| formula | symmetry | functional | bulk modulus B [GPa] | expt. |
|---|---|---|---|---|
| orthorhombic InVO4 | - | vdW-DF2, Reuss's bound, as under hydrostatic pressure | 69 | bulk modulus 69 GPa (CrVO4-type) |
| MgCr2O4 | Cmcm | SCAN | 208 | bulk modulus 185.4 GPa (with its pressure derivative fixed at 4, by x-ray diffraction under pressure) |
| chalcopyrite CuGaS2 | I-42d | LDA, under hydrostatic pressure | 96 | bulk modulus 94 GPa (chalcopyrite) |
| rock-salt YS | Fm-3m | r²SCAN0 | 105 | bulk modulus 96.9 GPa (single crystal, sound velocity at 30 MHz) |
| post-perovskite CaIrO3 | - | r²SCAN+rVV10 | 186 | bulk modulus 180.2 GPa (powder, in situ x-ray diffraction under pressure) |
| chrysoberyl (BeAl2O4) | - | r²SCAN+rVV10 | 239 | bulk modulus 242 GPa (high-pressure X-ray diffraction) |
| MnWO4 | P2/c | vdW-DF-cx, under hydrostatic pressure | 130 | bulk modulus 131 GPa (single crystal, high-pressure single-crystal diffraction of Macavei and Schulz) |
| Fe2As | P4/nmm | rVV10, Reuss's bound, as under hydrostatic pressure | 127 | bulk modulus 168.6 GPa (high-pressure synchrotron X-ray diffraction) |
| helvite (Be3Mn4Si3O12S) | - | rev-vdW-DF2 | 115 | bulk modulus 111 GPa (helvite, single crystal, single-crystal compression) |
| Nb4AlC3 | P63/mmc | MS2 | 228 | - |
| K2Mg(CO3)2 | R-3m | AM05 | 49 | bulk modulus 57 GPa (single crystal, synchrotron single-crystal XRD in a diamond-anvil cell) |
| zinc-blende AlP | - | optB88-vdW | 84 | bulk modulus 95 GPa |
| NbIr | P4/mmm | SCAN | 292 | bulk modulus 301 GPa (CuAu type) |
| rock-salt KBr | Fm-3m | PET-MAD, Reuss's bound at 300 K, on a structure that the potential relaxed and DFT didn't | 13 | bulk modulus 14.8 GPa (rocksalt, 293 K) |
| sphalerite-type CdTe | - | PBE0 | 39 | bulk modulus 42.4 GPa (zincblende) |
| Pb | Fm-3m | r2SCAN meta-GGA | 44 | bulk modulus 44 GPa (298 K) |
| brownmillerite Ca2Fe2O5 | - | DFT (PBE) | 120 | - |
| titanite-type CaSi2O5 | C2/c | MS2 | 177 | bulk modulus 178.2 GPa (single crystal, single-crystal X-ray diffraction to 5.9 GPa) |
| cubic BaTiO3 | Pm-3m | rev-vdW-DF2 | 172 | bulk modulus 200 GPa (cubic perovskite) |
| rock-salt CaSe | Fm-3m | PET-MAD, Reuss's bound at 300 K, on a structure that the potential relaxed and DFT didn't | 50 | bulk modulus 51 GPa (equation of state) |
| hausmannite (Mn3O4) | - | optB86b-vdW | 131 | bulk modulus 132.6 GPa (synchrotron X-ray diffraction to 7.2 GPa) |
| rock-salt KCl | Fm-3m | r²SCAN+D3 | 21 | bulk modulus 17.5 GPa (295 K) |
| GdFe3(BO3)4 | R32 | BLYP | 146 | - |
| NaSi3BO8 | P-1 | optB86b-vdW | 74 | bulk modulus 69 GPa (reedmergnerite, single crystal, high-pressure X-ray diffraction) |
| perovskite KNiF3 | Pm-3m | PBEsol, Reuss's bound at 300 K, on the crystal relaxed again in that | 80 | bulk modulus 85.07 GPa (perovskite, 298 K, adiabatic, ultrasonic pulse) |
| CaWO4 | I41/a | PBE+U | 72 | bulk modulus 74 GPa (scheelite, powder, ADXRD in diamond-anvil cell) |
| C15 CaAl2 | - | PET-OMat, Reuss's bound at 300 K, on a structure that the potential relaxed and DFT didn't | 50 | bulk modulus 47 GPa |
| chalcopyrite CdSiP2 | - | PBE0 | 84 | bulk modulus 97 GPa (chalcopyrite) |
| wolframite InTaO4 | P2/c | HSE06 hybrid DFT | 192 | bulk modulus 179 GPa (powder, X-ray diffraction under pressure) |
| monazite CePO4 | - | PBE, Reuss's bound, as under hydrostatic pressure | 100 | bulk modulus 121 GPa (polycrystal) |
| alpha-Tl | - | vdW-DF2 | 20 | bulk modulus 37 GPa (298 K) |
| RbTiO(PO4) | Pna21 | RPBE | 67 | - |